First-principles data

Ba(IO<sub>3</sub>)<sub>2</sub>·H<sub>2</sub>O (C2/c) was studied in LAK, where its volume per atom equals 15.2 Å3/atom. As measured, it has a volume of 14.91 Å³/atom (diffraction).
zinc-blende BSb was studied in BEEF-vdW, where its volume per atom equals 18.6 Å3/atom.
Be2(BO3)(OH) (Pbca) was studied in HSE06+D3, where its volume per atom equals 8.0 Å3/atom. When it is measured, the volume is 8.26 Å³/atom (diffraction).
Within revTPSS, orthorhombic perovskite AgNbO<sub>3</sub> (Pbcm) is found to have a volume per atom of 12.2 Å3/atom. Experimentally, it has a volume of 12.15 Å³/atom (292 K, diffraction).
BaGd<sub>2</sub>ZnO<sub>5</sub> (Pnma) was studied in PBE0, where its volume per atom equals 14.3 Å3/atom. As measured, BaGd2ZnO5 (Pnma) has a volume of 14.34 Å³/atom (diffraction).
Within r2SCAN+U+rVV10, tolbachite (CuCl<sub>2</sub>) is found to have a volume per atom of 21.1 Å3/atom. In the lab, it shows a volume of 21.92 Å³/atom (diffraction).
Within rev-vdW-DF2, SrSn<sub>2</sub>Se<sub>4</sub> (Fdd2) (remark: it relaxed far from the starting structure) is found to have a volume per atom of 29.9 Å3/atom. When SrSn2Se4 (Fdd2) is measured, the volume is 28.99 Å³/atom (293 K, diffraction).
Within r2SCAN+D4, beta-BeI<sub>2</sub> is found to have a volume per atom of 34.0 Å3/atom. Experimentally, it has a volume of 33.01 Å³/atom (diffraction).
Cs<sub>2</sub>AgBiCl<sub>6</sub> double perovskite (Fm-3m) was studied in vdW-DF-cx, where its volume per atom equals 30.8 Å3/atom. In the lab, it shows a volume of 31.43 Å³/atom (293 K, diffraction).
Within revPBE+D3, FeGe(OH)<sub>6</sub> (P1) (remark: D3 may have made this false) is found to have a volume per atom of 7.6 Å3/atom.
Within r2SCAN+D3, monoclinic Ga<sub>2</sub>S<sub>3</sub> is found to have a volume per atom of 21.4 Å3/atom. As measured, it has a volume of 21.34 Å³/atom (294 K, diffraction).
Within revPBE, ReO3-type ScF<sub>3</sub> is found to have a volume per atom of 17.2 Å3/atom. In experiments on ScF3 (Pm-3m), the volume is 16.15 Å³/atom (300 K, diffraction).
Within MS2, pyrite-type OsTe<sub>2</sub> is found to have a volume per atom of 21.6 Å3/atom. Experiment gives it a volume of 21.81 Å³/atom (diffraction).
B2 ScAl was studied in HSEsol, where its volume per atom equals 18.7 Å3/atom.
Within r2SCAN0, Nb<sub>5</sub>Si<sub>3</sub> (I4/mcm) is found to have a volume per atom of 15.8 Å3/atom. Experimentally, Nb5Si3 (I4/mcm) has a volume of 16.03 Å³/atom (diffraction).
LiSn<sub>2</sub>As<sub>2</sub> (R-3m) was studied in HSEsol, where its volume per atom equals 23.0 Å3/atom.